Calculated properties

[PBEsol] beta-MoNi4, +3% (001) biaxial strain: lowest optical phonon at the zone centre (negative if imaginary) = 195.5 cm⁻¹
[r2SCAN+D3(BJ)-ATM] monoclinic Y4Te3Se4 in C2/m (remark: doubtful): hole mass (harmonic mean over directions) = 0.611 m_e
[r²SCAN] trigonal Sn6STe5 in P-3m1, -4.5% (10-10) biaxial strain, out-of-plane dimension fixed (remark: without LO-TO splitting): top optical phonon = 208 cm⁻¹
[PET-MAD-S 1.6+D3(BJ) (machine-learned potential)] orthorhombic Fr2Cu2TiTe4 in C222: bulk modulus = 27 GPa
[BLYP+SOC] cubic LiTiPdIn in F-43m: volume = 16.9 Å³ per atom
[HSE06] rhombohedral In5Al2P4As3 in R3m, +2.4% (0001) biaxial strain, out-of-plane dimension fixed (remark: without LO-TO splitting): top optical phonon = 426 cm⁻¹
[LDA] monoclinic TiS3 in P21/m: volume = 17.2 Å³ per atom [measured: volume 18.12 Å³/atom (293 K, diffraction)]
[MACE-MPA-0 (machine-learned potential)] tetragonal Mg3Zr4Al in P4/mmm: elastic constant C44 = 70.95 GPa, Poisson's ratio (Hill average) = 0.368
[r²SCAN] tetragonal Y6Pb3O2 in I4/mmm: density = 7.234 g/cm³, mean distance to the nearest neighbour = 2.581 Å, lattice constant a = 4.657 Å, lattice constant c = 25.13 Å, mean distance from the Y site to its first shell of neighbours = 2.361 Å
[PBEsol] LaYO3 in P2/m: mean electronic relative permittivity = 4.706, long-wavelength refractive index (mean over directions) = 2.169
[LDA] GaAl3As3Sb in Pmm2: calculated band gap = 0.76 eV
[PBEsol] monoclinic PbSi3 in C2/m: lowest optical phonon at the zone centre (negative if imaginary) = 25.36 cm⁻¹